## perovskite-type LaRh3B
DFT (r2SCAN) results
bulk elastic modulus: 176 GPa

## hexagonal BaCuBi in P6_3/mmc, No. 194
DFT (r2SCAN) results
density: 7.34 g/cc
energy above the convex hull of competing phases: 52 meV atom⁻¹
atomization energy per atom: 3.41 eV per atom
D(E_F): 0.03 per eV per atom

## tetragonal LaBiTe in P4/nmm, No. 129
r2SCAN+rVV10 results
ΔH_f: -1.43 eV per atom

## hexagonal BaMn(CO3)F2 in P6_3/m, No. 176
DFT (r2SCAN) results
net magnetic moment μ: 0.00 μB per atom

## tetragonal MnCo4Ga2Al in I4/mmm, No. 139
DFT (r2SCAN) results
net magnetic moment μ: 0.63 μB per atom

## monoclinic LiY2SbO6 in P2_1/c, No. 14
DFT (PBE) results
calculated bandgap energy: 3.94 eV

## tetragonal Rb4Ti3F13 in I-4m2, No. 119
r2SCAN+U results
density: 3.50 g/cc
energy above the convex hull of competing phases: 42 meV atom⁻¹

## MnCr2S4 in C2/m
DFT (r2SCAN) results
calculated smallest valence-to-conduction band separation at the same k-point: 1.00 eV

## LiPr2IrO6 in P21/c
DFT (PBE) results
density: 7.65 g/cc
energy above the convex hull of competing phases: -63 meV atom⁻¹
D(E_F): 0.46 per eV per atom

## orthorhombic BiCoO3 in Pbcm, No. 57, transition: Néel
r2SCAN+U fit to orders, Monte Carlo results
Néel temperature from energy mapping: 261 K
measured: BiCoO3 (perovskite, P4mm): Néel temperature = 470 K (approximate, C-type order)

## ErRh2Cd in Fm-3m
DFT (PBE) results
mean atomic volume: 18.0 A^3/atom

## cubic GaV4S8
DFT (PBE) results
mean atomic volume: 17.7 A^3/atom
measured: volume = 17.34 Å³/atom (diffraction)

## Sc2Ni3Si4 in Cmce
DFT (PBE) results
ΔH_f: -0.77 eV per atom

## tetragonal Cs2Ag2TiTe4 in P4_2/mcm, No. 132
DFT (PBE) results
calculated smallest valence-to-conduction band separation at the same k-point: 1.20 eV

## hexagonal Sc2VGaC2 in P-6m2, No. 187
DFT (r2SCAN) results
mean atomic volume: 13.9 A^3/atom

## RhPdAs in P4/nmm
DFT (r2SCAN) results
density: 10.12 g/cc
energy above the convex hull of competing phases: -32 meV atom⁻¹
atomization energy per atom: 4.63 eV per atom
D(E_F): 0.14 per eV per atom